Calculated properties

SnGeSi4 (I-4m2, no. 119), +1.5% biaxial strain in the (001) plane
functional: PET-OMAD-S (machine-learned potential)
mean phonon thermal conductivity κph at a temperature of 300 K: 27.98 W/m-K
lattice thermal conductivity perpendicular to the c axis at 300 K: 32.96 W/m-K
lattice thermal conductivity (κxx + κyy + κzz)/3 at 300 K with one isotope per element: 30.85 W/m-K

hcp elemental silver (P63/mmc, no. 194), +3% uniaxial strain along [1-100]
functional: revPBE
remark: without LO-TO splitting
highest Γ-point phonon frequency: 168 cm-1

wurtzite zinc(II) sulfide, +1% uniaxial strain along [0001]
functional: PBEsol on HSE06 bands+SOC
orientation-averaged electron mobility at 300 K: 451.9 cm2/V·s
electron mobility along the stress direction at 300 K: 478.3 cm2/V·s
average electron mobility perpendicular to the stress at 300 K: 438.8 cm2/V·s
300 K hole mobility μp, avg. over crystal directions: 41.29 cm2/V·s
hole mobility along the stress direction at 300 K: 29.74 cm2/V·s
mean transverse hole mobility μh (⊥ loading axis, T = 300 K): 47.07 cm2/V·s
expt.: ZnS (phase not stated): electron mobility 140 cm²/(V s) (300 K, undoped); unstrained ZnS (β, zincblende, F-43m): hole mobility 10 cm²/(V s)

TaRuRhAl (P4mm, no. 99)
functional: DFT-PBEsol
E_f: -0.66 eV/atom

fluorite-type barium chloride
functional: PET-OMAD-S+D3(BJ) (machine-learned potential)
longitudinal sound speed in the polycrystalline material: 3.510 km s⁻¹
aggregate shear-wave velocity VS: 1.459 km s⁻¹
elastic-constant Debye temperature TD: 157.0 K

rock-salt sodium bromide (Fm-3m, no. 225), -1% biaxial strain in the (110) plane
functional: GW (G0W0 from PBE)
computed direct band gap: 6.622 eV
expt.: unstrained NaBr (Fm-3m): band gap 7.1 eV

MgZnO2 (P-6m2, no. 187), -1% biaxial strain in the (0001) plane
functional: PBEsol+U
orientationally averaged effective hole mass (harmonic average): 1.089 m₀
total energy per atom referenced to zero strain: 2.011 meV per atom
average in-plane stress (σxx + σyy)/2 (tensile > 0): -2.784 GPa

1T-palladium ditelluride, at 1 GPa
functional: SevenNet-0 (machine-learned potential)
average volume per atom: 25.1 Å3/atom
expt.: PdTe2 (P-3m1) at ambient pressure: volume 23.90 Å³/atom (113 K, diffraction)

CaGaSiH (P3m1, no. 156)
functional: DFT-PBEsol
C44: 41.31 GPa
Poisson's ratio (Voigt–Reuss–Hill average): 0.197
longitudinal sound speed in the polycrystalline material: 5.841 km s⁻¹
aggregate shear-wave velocity VS: 3.587 km s⁻¹
elastic-constant Debye temperature TD: 463.8 K

AuPdIn (F-43m)
functional: PBE+SOC
electronic DOS in a window of about ±0.2 eV centered on the Fermi energy: 0.442 states/eV per atom
⟨vF⟩: 9.413 10⁵ m/s

PbCN2 (R-3m)
functional: DFT-PBEsol
frequency of the lowest Γ-point optical mode (negative values denote imaginary frequencies): 88.27 cm-1

In2NSb (R3m), on the lattice of In2NAs
functional: DFT-PBE
electronic DOS in a window of about ±0.2 eV centered on the Fermi energy: 0.280 states/eV per atom

cubic CsCdCl3 (Pm-3m)
functional: PBEsol+D3
E_f: -1.67 eV/atom
expt.: CsCdCl3 (6-layer polytype, P63/mmc): formation enthalpy -873 kJ/mol (powder, 298.1 K, solution calorimetry)

Ni3Sn2Te2 (R-3m)
functional: PET-MAD-S 1.6 (machine-learned potential)
C44: 42.15 GPa
Poisson's ratio (Voigt–Reuss–Hill average): 0.334
longitudinal sound speed in the polycrystalline material: 3.544 km s⁻¹
aggregate shear-wave velocity VS: 1.769 km s⁻¹
elastic-constant Debye temperature TD: 220.0 K

Al2AsSb (P-4m2, no. 115), +2% biaxial strain in the (001) plane, other dimensions held
functional: rSCAN
frequency of the lowest Γ-point optical mode (negative values denote imaginary frequencies): 91.10 cm-1

rock-salt hafnium mononitride (Fm-3m, no. 225), +2% uniaxial strain along [001]
functional: optB86b-vdW
electronic DOS in a window of about ±0.2 eV centered on the Fermi energy: 0.311 states/eV per atom
⟨vF⟩: 10.56 10⁵ m/s
orientationally averaged unscreened plasma frequency: 9.121 eV
bare in-plane plasma frequency ωp,ab: 9.212 eV
Drude ħω_p (c-axis component): 8.938 eV
ρ0λ averaged over transport directions: 6.633 10⁻¹⁶ Ω m²
expt.: HfN (Fm-3m): plasma energy 7.3 eV (film, 295 K, Drude-Lorentz fit to published optical spectra), plasma energy 8.09 eV (film, 295 K, Drude-Lorentz fit to published optical spectra)